Calculated properties

When InMg2O6V [Cc, #9] (+2% equibiaxial strain in (001)) is calculated with SCAN, the calculated lowest direct bandgap is 2.188 eV.
When LuScSi2O7 [C2] is calculated with PW91, the calculated lowest direct bandgap is 4.883 eV.
When GaInTe2 [P63mc, #186] is calculated with r²SCAN+D3(BJ), the calculated lowest direct bandgap is 0.591 eV.
We ran HSE06@PBE on BiSbO4 [P21/c] (-4.5% biaxial strain in the (001) plane) and found that its calculated lowest direct bandgap is 2.877 eV.
When GeHf2O8Si [I-4, #82] is calculated with DFT-LDA, the calculated lowest direct bandgap is 4.553 eV.
When AuRbSe [Cmcm, #63] (+3% equibiaxial strain in (001)) is calculated with GW (G0W0 from PBE), the calculated lowest direct bandgap is 3.153 eV.
We ran r²SCAN on a nanosheet of Sb2SeTe2 (-3% in-plane biaxial strain) and found that its calculated lowest direct bandgap is 0.989 eV.
When beta-silicon nitride [P63/m, #176] (+2% [0001] uniaxial strain) is calculated with DFT-LDA, the calculated lowest direct bandgap is 4.100 eV. Experiment gives unstrained Si3N4 (γ, spinel, Fd-3m) a band gap of 5.05 eV (direct).
We ran GGA-PBE on ZrSi2N4 [R3m] (+3.6% biaxial strain in the (0001) plane) and found that its calculated lowest direct bandgap is 2.434 eV.
We ran GW (G0W0 from PBE) on cubic gallium phosphide and found that its calculated lowest direct bandgap is 2.760 eV. When GaP (F-43m) is measured, the smallest direct gap is 2.78 eV (298 K, at zone centre).
When titanium orthosilicate [I-4, #82] (+1% equibiaxial strain in (110)) is calculated with HSE, the calculated lowest direct bandgap is 5.884 eV.
When CdI2-type magnesium chloride (+1.5% equibiaxial strain in (0001)) is calculated with HSE06@PBE, the calculated lowest direct bandgap is 6.712 eV. Experimentally, unstrained MgCl2 (R-3m) has a band gap of 9.2 eV.
We ran PBE0 on Si [C2/m] and found that its calculated lowest direct bandgap is 1.834 eV. Experiment gives Si (phase not stated) a smallest direct gap of 3.4 eV (4.2 K, at Γ point).
We ran HSE on Cd3Se4Zn [I-42m, #121] and found that its calculated lowest direct bandgap is 1.522 eV.
When GeSi5 [I-4m2, #119] (-1.5% biaxial strain in (110), no Poisson relaxation) is calculated with GGA-PBEsol, the calculated lowest direct bandgap is 0.364 eV.
When silicon disulfide [P21/c, #14] (+1.5% biaxial strain in (100), no Poisson relaxation) is calculated with B3LYP, the calculated lowest direct bandgap is 4.710 eV.
We ran revTPSS on cubic LaAlO3 [Pm-3m] and found that its calculated lowest direct bandgap is 3.555 eV. In experiments on LaAlO3 (R-3c), the band gap is 5.6 eV (single crystal, optical measurement).
We ran RPBE on GaN2Y [P-4m2, #115] and found that its calculated lowest direct bandgap is 1.750 eV.
When F6GeKNa [F-43m, #216] is calculated with GW (G0W0 from PBEsol), the calculated lowest direct bandgap is 10.75 eV.
We ran DFT-LDA on S5SeSn3 [P3m1, #156] (+0.75% equibiaxial strain in (0001)) and found that its calculated lowest direct bandgap is 0.961 eV.
We ran HSE06@PBE on rutile-type silica ([100]–[001] shear strain: +2.4%) and found that its calculated lowest direct bandgap is 7.833 eV. As measured, unstrained SiO2 (P42/mnm) has an optical gap of 8.75 eV (single crystal, 290 K, optical absorption threshold).
When As2BeTeY2 [P-6m2, #187] (lattice fixed to that of BeLa2As2Te) is calculated with r²SCAN, the calculated lowest direct bandgap is 1.985 eV.
We ran HSE03 on GeSi3 [R3m] (+2% biaxial strain in the (0001) plane) and found that its calculated lowest direct bandgap is 1.119 eV.
When AgLiNbO6Ta [R3, #146] is calculated with HSE06@PBE, the calculated lowest direct bandgap is 4.592 eV.
We ran HSE06@PBE on α-lithium aluminate (at p = 6 GPa) and found that its calculated lowest direct bandgap is 8.553 eV.
We ran r²SCAN on Zr3HfO8 [R-3m] and found that its calculated lowest direct bandgap is 4.271 eV.
When zincblende cadmium telluride ([001] axis strained by +1%, remaining dimensions unchanged) is calculated with GW (G0W0 from PBE), the calculated lowest direct bandgap is 1.217 eV. In the lab, unstrained CdTe (F-43m) shows a band gap of 1.45 eV (bulk).
When Bi2BrCd2IS4 [Cm, #8] is calculated with HSE06@PBE, the calculated lowest direct bandgap is 2.546 eV.
We ran HSE on a nanosheet of molybdenum ditelluride and found that its calculated lowest direct bandgap is 1.532 eV.
When Ce2O8SiSn [I-4m2, #119] (+2% equibiaxial strain in (110)) is calculated with GGA-PBE, the calculated lowest direct bandgap is 1.342 eV.
When Mg6Sb3As [R-3m] (at 4 GPa) is calculated with HSE06@PBE, the calculated lowest direct bandgap is 0.810 eV.
We ran WC on AlIn5P6 [P-4m2, #115] and found that its calculated lowest direct bandgap is 0.764 eV.